First-principles data

compound	symmetry	system	functional	remark	highest phonon wavenumber at q = 0 (without LO–TO splitting) [cm^-1]	experiment
orthorhombic AlGaInSb3	Imm2, No. 44	-	GGA-PBEsol	without LO-TO splitting	316	-
cubic Al3GaN4	P-43m, No. 215	-	GGA-PBEsol	without LO-TO splitting	703	-
rhombohedral TaHfAl4C5	R3m, No. 160	-	MACE-MPA-0 (machine-learned potential)	without LO-TO splitting	712	-
tetragonal CuNiCo2	I4/mmm, No. 139	-	GGA-PBE	without LO-TO splitting	263	-
tetragonal PdHf2	I4/mmm, No. 139	-	GGA-PBE	without LO-TO splitting	167	-
orthorhombic ZnCuTe2	Pmc21, No. 26	-	SevenNet-l3i5 (machine-learned potential)	without LO-TO splitting	170	-
orthorhombic SnSi3	Fmm2, No. 42	+2% strain applied along the [001] axis	PET-MAD-S 1.6 (machine-learned potential)	without LO-TO splitting	460	-
tetragonal AlCuO2	P4/mmm, No. 123	-	PBE+D3(BJ)	without LO-TO splitting	823	AlCuO2 (delafossite, R-3m): highest zone-centre phonon = 767 cm⁻¹ (powder, Raman spectroscopy)
rhombohedral Ni3RuGeSi3	R3, No. 146	-	GGA-PBEsol	without LO-TO splitting	390	-
MoSe2	-	2D form, uniaxial Δa/a_0 = +1% at fixed transverse dimensions, with a the shortest lattice vector	GGA-PBEsol	without LO-TO splitting	354	-
trigonal Mg6S2Se3Te	P3m1, No. 156	-	DFT-LDA	without LO-TO splitting	384	-
cubic Zn2AgCd	Fm-3m, No. 225	-	MACE-MPA-0 (machine-learned potential)	without LO-TO splitting	125	-
orthorhombic InScN2	Pmn21, No. 31	-	MACE-MPA-0 (machine-learned potential)	without LO-TO splitting	589	-
InSe	-	2D form	GGA-PBEsol	without LO-TO splitting	226	-
rhombohedral Hg2Cd3S3Se2	R3m, No. 160	-	GGA-PBE	without LO-TO splitting	268	-
monoclinic Ti2Pt2GeSi3	Pm, No. 6	-	PET-OMat-S (machine-learned potential)	without LO-TO splitting	386	-